[r²SCAN] KAu2Bi [P63/mmc]: magnetic moment = 0.00 μB/atom
[HSE06] Ca(BF4)F [I-4m2]: ΔHf = -3.49 eV atom⁻¹
[r²SCAN] TmNi2Sn [P63/mmc] (remark: 4f moments left out): magnetic moment = 0.00 μB/atom
[r²SCAN] BaZnSe2 [P3121]: ΔHf = -1.56 eV atom⁻¹
[r²SCAN] CeRh3 [Pm-3m]: magnetic moment = 0.00 μB/atom
[PBE] LiCo6Ge4P2 [P6/mmm]: theoretical density = 7.35 g/cm3, formation energy with respect to competing phases = 29 meV per atom, atomization energy per atom = 4.50 eV atom⁻¹, DOS at the Fermi level = 0.28 per eV per atom
[r²SCAN] YScO3 [C2/m]: magnetic moment = 0.00 μB/atom
[r²SCAN] Cu3VSe4 [P-43m]: magnetic moment = 0.00 μB/atom
[r²SCAN] MnVO3 [P-1]: average volume per atom = 10.4 Å³/atom
[r²SCAN] ScRu2Si2 [Pbcm], no spin: DOS at the Fermi level = 0.654 per eV per atom
[r²SCAN] LuCu2Si2 [I4/mmm]: theoretical density = 7.92 g/cm3, formation energy with respect to competing phases = -77 meV per atom, atomization energy per atom = 4.86 eV atom⁻¹, DOS at the Fermi level = 0.19 per eV per atom
[r2SCAN+rVV10] ScRu2Sb [Fm-3m]: average volume per atom = 15.8 Å³/atom
[HSE06] Li2SiSe3 [Cmc21]: computed direct gap Eg^dir = 3.46 eV
[r2SCAN+rVV10] Bi3SbI2Br2 [Cm]: average volume per atom = 36.2 Å³/atom
[r²SCAN] Co3Rh5 [P4/mmm]: theoretical density = 11.08 g/cm3, atomization energy per atom = 5.15 eV atom⁻¹, DOS at the Fermi level = 0.93 per eV per atom
[r2SCAN+D4] P4S5I2 [P1]: ΔHf = -0.09 eV atom⁻¹
[HSE06+D3] 2H-CdI2 [P-3m1]: ΔHf = -0.68 eV atom⁻¹; vs observed: formation enthalpy = -48 kcal/mol (CdI2 type, 298 K)
[r2SCAN+rVV10] KCuZnS2 [I-4m2]: average volume per atom = 19.5 Å³/atom
[r²SCAN] MoAlB MAB phase [Cmcm]: modulus of elasticity in shear = 154.5 GPa, elastic modulus (E) = 377 GPa; vs observed: shear modulus = 151.2 GPa (layered orthorhombic MoAlB, ceramic, 300 K, resonant ultrasound spectroscopy), Young's modulus = 372.9 GPa (layered orthorhombic MoAlB, ceramic, 300 K, resonant ultrasound spectroscopy)
[TASK] TlSO3F [R-3m]: computed difference between the minimum direct gap and the fundamental gap with the TASK functional = 0.10 eV
[r2SCAN+rVV10] K4PdTeSe4 [Pmmm]: average volume per atom = 28.5 Å³/atom
[HSEsol] CsAlPoTe [I212121]: computed band-gap energy = 2.40 eV
[r2SCAN+rVV10] mackinawite (FeS) [P4/nmm]: theoretical density = 3.97 g/cm3, formation energy with respect to competing phases = -32 meV per atom, atomization energy per atom = 4.53 eV atom⁻¹; vs observed: density = 4.3 g/cm³ (mackinawite, natural mineral, minor Ni, calculated from X-ray cell); FeS (phase not stated): cohesive energy = 792 kJ/mol (heats of formation)
[r²SCAN] Ni2CoSe2 [C2]: largest site-resolved magnetic moment = 1.57 Bohr magnetons, magnetization = 0.00 T, Fermi-level spin polarization magnitude = 0.0 %, min(E_non-FM) − EFM = -88 meV per magnetic atom
[r2SCAN+rVV10] CsICl2 [R-3m]: magnetic moment = 0.00 μB/atom
[r2SCAN+U] Ti4O5 [I4/m]: transport spin polarization for the optimal current direction = 0.0 %, maximum altermagnetic spin splitting = 0.00 eV, average altermagnetic spin splitting = 0.000 eV, stabilization energy of the best altermagnetic state over the best non-altermagnetic state = -167.0 meV per magnetic atom
[r²SCAN] Li2CuGe [F-43m]: magnetic moment = 0.00 μB/atom
[r²SCAN] Heusler LiAg2In: average volume per atom = 17.7 Å³/atom; vs observed: volume = 17.72 Å³/atom (diffraction)
[r²SCAN] NaNb3O8 [Pccm]: computed band-gap energy = 2.36 eV
[r²SCAN] ZrTiSi [I4/mmm]: average volume per atom = 17.7 Å³/atom
[r²SCAN] BaZrSiO5 [C2/c]: theoretical density = 4.86 g/cm3, formation energy with respect to competing phases = 45 meV per atom, atomization energy per atom = 6.71 eV atom⁻¹
[PBE, from the elastic constants] GdAl2 [P63/mmc]: longitudinal elastic wave velocity of the polycrystalline aggregate = 5.15 km/s, shear-wave speed in the polycrystal = 3.16 km/s, ΘD (elastic) = 378 K; vs observed: GdAl2 (Fd-3m): Debye temperature = 406 K (from elastic constants, from measured elastic constants)